Computed values

crystal & symmetry & theory & remark & volume [Å³/atom] & experiment \\
\hline
LaSnBi2 & C2/m & r²SCAN & - & 30.3 & - \\
triclinic Mg$_{4}$Zn$_{4}$Te$_{3}$Se$_{5}$ & No. 1 & r²SCAN & - & 26.8 & - \\
Sc2MoO6 & I-42m & r²SCAN & - & 12.2 & - \\
monoclinic V$_{4}$Co$_{5}$RhPt$_{2}$ & No. 8 & GGA-PBEsol & doubtful: it relaxed to a cell whose proportions differ from the given one's by over 8% & 12.0 & - \\
rhombohedral ZnIn$_{4}$P$_{4}$S & No. 160 & r²SCAN & - & 24.7 & - \\
Ba4RhAs & P-1 & GGA-PBEsol & - & 46.5 & - \\
orthorhombic CrRu$_{3}$ & No. 44 & GGA-PBEsol & - & 12.9 & - \\
tetragonal Sc$_{3}$Pd$_{2}$Cu & No. 123 & r²SCAN & - & 17.7 & - \\
Ti2Co3Al2 & R3m & r²SCAN & - & 13.5 & - \\
monoclinic Cu$_{3}$Ga$_{8}$Ge$_{4}$ & No. 5 & PET-OMat-S (machine-learned potential) & - & 17.7 & - \\
tetragonal LiGaS$_{2}$ & No. 122 & HSE & - & 20.0 & LiGaS2 (Pna21): volume = 19.90 Å³/atom (diffraction) \\
rhombohedral ScPt$_{4}$Al$_{3}$ & No. 166 & r²SCAN & - & 15.7 & - \\
Mg2Rh4AlSi & P4/mmm & r²SCAN & - & 13.4 & - \\
trigonal Ru$_{3}$CuAl$_{2}$ & No. 164 & SevenNet-0 (machine-learned potential) & - & 13.6 & - \\
trigonal Na$_{2}$ThAs$_{2}$ & No. 164 & MACE-MPA-0 (machine-learned potential) & - & 26.7 & - \\
orthorhombic GeCSi$_{6}$ & No. 35 & GGA-PBEsol & - & 18.7 & - \\
hexagonal VMo$_{3}$N$_{4}$ & No. 187 & PET-OMAD-S (machine-learned potential) & - & 9.5 & - \\
triclinic MgCd$_{2}$Te$_{2}$Se & No. 1 & r²SCAN & - & 32.4 & - \\
orthorhombic Ti$_{3}$C & No. 71 & r²SCAN & - & 14.6 & - \\
tetragonal Rh$_{2}$NiGa$_{3}$ & No. 123 & r²SCAN & - & 13.0 & - \\
rock-salt CrN & No. 225 & r²SCAN & not the ground state & 9.2 & volume = 8.92 Å³/atom (diffraction) \\
orthorhombic Ag$_{3}$Sb & No. 59 & GGA-PBEsol & - & 18.6 & volume = 19.03 Å³/atom (diffraction) \\
InAlBP3 & Imm2 & GGA-PBEsol & - & 18.6 & - \\
hcp Ni & P63/mmc & MEAM (force field) & - & 10.9 & Ni (Fm-3m): volume = 10.94 Å³/atom (diffraction) \\
tetragonal BaPdP & No. 109 & r²SCAN & - & 24.1 & - \\
tetragonal ZnIn$_{2}$SiN$_{4}$ & No. 121 & SG4 & - & 12.6 & - \\
tetragonal Sc$_{2}$AuAg$_{3}$ & No. 99 & SevenNet-0 (machine-learned potential) & - & 19.0 & - \\
monoclinic Ca$_{4}$Sn$_{2}$S$_{3}$O$_{5}$ & No. 6 & HSE & - & 17.4 & - \\
Sb4SiSe4S4 & Imm2 & MACE-MPA-0 (machine-learned potential) & doubtful: it relaxed to a cell whose proportions differ from the given one's by over 8% & 29.0 & - \\
Co3CuNi & Cm & EAM (force field) & - & 11.2 & - \\
SrBi2S6 & P-31m & PET-OMAD-S (machine-learned potential) & - & 27.0 & - \\
Ca2MgRh2 & C2/m & MACE-MPA-0 (machine-learned potential) & - & 22.0 & - \\